Calculated properties

Calculations on VMoO5 (No. 85) (on the r2SCAN+U+rVV10 structure) with PBEsol with its own U and V yield a V spin moment of 0.70 Bohr magnetons. In experiments on VMoO5 (P4/n), the ordered moment is 0.41 μB (for V, 2 K, neutron powder diffraction).